First-principles data

- K2Ga3 (I4/mmm, tetragonal): r2SCAN meta-GGA density 3.493 g/cc, average nearest-neighbor distance 2.881 Å, lattice constant a 6.100 Å, c-axis lattice parameter 14.68 Å, d_avg (Ga site to first-shell neighbours) 2.635 Å [experimental value: a = 6.138, c = 14.815 Å (X-ray diffraction)]
- Sr2ScCuO6 (Fm-3m, cubic), keeping the Sr2ScAuO6 lattice: PBEsol+DMFT largest screened d-shell local moment in the paramagnetic phase 0.009 μB, largest instantaneous d-shell moment m_inst 0.948 μB
- Hf6NiBi2 (P-62m): PET-OMat-S (machine-learned potential) ΔH_f -0.2 eV/atom
- magnesium cyanamide (MgCN2) (R-3m, rhombohedral), [0001] axis strained uniaxially by -1%: rev-vdW-DF2 volume 11 A^3/atom
- Ti12HfIn3 (Imm2), at 3 GPa: r2SCAN meta-GGA mean density of states in a window of roughly ±0.4 eV centred on E_F 1.052 states/eV per atom
- Ge3Bi2Se3Te3 (R3m): r²SCAN+rVV10 ΔH_f -0.2 eV/atom
- Ba3SrMg2Si4O14 (Cm, monoclinic), [010] axis strained uniaxially by +2%: rigid-ion Morse (force field) volume 16 A^3/atom
- CuSiS2Se (C2/m, monoclinic), biaxially strained by +3.6% in the (001) plane, cell otherwise fixed: DFT-LDA mean density of states in a window of roughly ±0.2 eV centred on E_F 0.640 states/eV per atom
- C6H6N4O2 (P-1): DFT-LDA theoretical E_g (direct) 2.315 eV
- NbWAgCu (Pmm2, orthorhombic): WC (remark: doubtful: it includes the strain energy of another functional's geometry) ΔH_f 0.4 eV/atom
- Al6In2N (Fm-3m): DFT (PBEsol) bulk elastic modulus 66 GPa
- SnPbS2 (Pmmm, orthorhombic): r2SCAN meta-GGA ΔH_f -0.5 eV/atom
- HfAlS2 (R-3m, rhombohedral): r2SCAN meta-GGA volume 21 A^3/atom
- stannite copper zinc germanium selenide, [110] axis strained uniaxially by +3%: GAM volume 24 A^3/atom [experimental value: unstrained Cu2ZnGeSe4 (I-42m): volume 21.73 Å³/atom (diffraction)]
- aluminum selenide (Al2Se3) (Pna21, orthorhombic), pressurized to 1.5 GPa: HSE06 hybrid DFT theoretical E_g (direct) 1.922 eV [experimental value: Al2Se3 (wurtzite, P63mc) at ambient pressure: band gap 3.1 eV (298 K)]
- ordered ZrSe1.5Te0.5 (P-6m2, hexagonal): r²SCAN+D3(BJ) mean density of states in a window of roughly ±0.4 eV centred on E_F 0.401 states/eV per atom